Simulation summary

formula & symmetry & case & experiment & method & result \\
\hline
CuO$_{3}$P & R$\bar{3}$ & (11$\bar{2}$0) slab & - & the study of adsorption in HSE06+D4 (starting from r²SCAN's structures) & H adsorption energy (HSE06+D4) 0.59 eV \\
cobalt indium boride (Co$_{21}$In$_{2}$B$_{6}$) & Fm$\bar{3}$m & - & - & DFT (r2SCAN) & modulus of elasticity in shear 72 GPa; E 193 GPa \\
silver cadmium aluminum selenide (AgCd$_{2}$AlSe$_{4}$) & I$\bar{4}$2m & - & - & the study of doping limits (r²SCAN+rVV10, against HSE06's band edges) & n-type Fermi-level pinning position below the conduction band edge 0.35 eV; p-type Fermi-level pinning energy above the valence-band maximum 0.58 eV; max(n-type doping limit below CBM, p-type doping limit above VBM) 0.58 eV \\
zirconium telluride (ZrTe$_{3}$) & P2$_{1}$/m & scheme: MBD-FI, parts: layers & - & HSE06+TS & HSE06+TS exfoliation energy 31.3 meV/Å^2 \\
Lu-Co-Al compound Lu$_{2}$Co$_{3}$Al & R$\bar{3}$m & - & - & DFT (r2SCAN) & ΔH$_{f}$ -0.3 eV/atom \\
Ca2InN & P63/mmc & - & Ca2InN (Cmcm): volume 22.16 Å³/atom (diffraction) & DFT (r2SCAN) & cell volume per atom 23 Å^3/atom \\
Zr4N & Cmce & - & - & DFT (PBEsol) & ΔH$_{f}$ -0.8 eV/atom \\
HgCd3Se4 & Pmn21 & (010) surface & - & r²SCAN+rVV10 & E$_{vac}$ − E$_{VBM}$ 5.9 eV \\